Simulation summary

WC predicts that hexagonal FeGe in P6/mmm (spins ferromagnetic) has a density of states within about 0.4 eV of the Fermi level of 0.840 states/eV per atom, a spin polarisation near the Fermi level of -49.24 % and a largest spin moment on one atom of 1.414 μB. In the lab, FeGe (hexagonal, P6/mmm) shows an ordered moment of 1.7 μB (for Fe, neutron diffraction).
MACE-MPA-0 (machine-learned potential) gives rock-salt SnTe in Fm-3m a volume of 32.7 Å³ per atom. As measured, it has a volume of 31.11 Å³/atom (diffraction).
PET-OMat-S (machine-learned potential) predicts that PbSn2SSe2 in P-3m1 has a lowest optical phonon at the zone centre (negative if imaginary) of -31.50 cm⁻¹.
DFT (PBE) gives cristobalite-type AlPO4 in I-4 (remark: doubtful) a hole mass (harmonic mean over directions) of 3.724 m_e and a Poisson's ratio (Hill average) of 0.093. Experimentally, AlPO4 (α-quartz type, P3121) has a Poisson's ratio of 0.09 (298 K, Hill average from single-crystal constants, ultrasonic pulse).
revPBE gives K2MgHfO4 in C2/m (+2% uniaxial strain along [001]) (remark: doubtful) a hole mass (harmonic mean over directions) of 2.120 m_e.
AM05 predicts that HfZrO4 in Pmmn (-0.5% uniaxial strain along [100]) has a theoretical band gap of 4.11 eV.
GLLB-SC predicts that an ultrathin sheet of In5GaSe6 (-0.75% biaxial strain in its plane) has a theoretical band gap of 2.75 eV.
DFT (PBE) gives ordered Sn0.2Si0.8C in R3m (at 6 GPa) a volume of 11.3 Å³ per atom.
DFT (PBE) predicts that ordered Sn1.5Ge0.5SiN4 in Pm (+1% biaxial strain in the (001) plane) has a theoretical smallest direct gap of 0.990 eV.
Vashishta (force field) gives SiO2 in Fd-3m (+2.4% uniaxial strain along [111], other dimensions held) an energy relative to the unstrained cell of 2.503 meV/atom and a uniaxial stress, positive in tension of 1.881 GPa.
HSE06 hybrid DFT gives Cr5P4I4 in P3m1 (+3% biaxial strain in the (0001) plane) a net moment of 1.08 μB per atom.
PBE+D3(BJ) predicts that SnWS2Se2 in P3m1 has a volume of 20.8 Å³ per atom.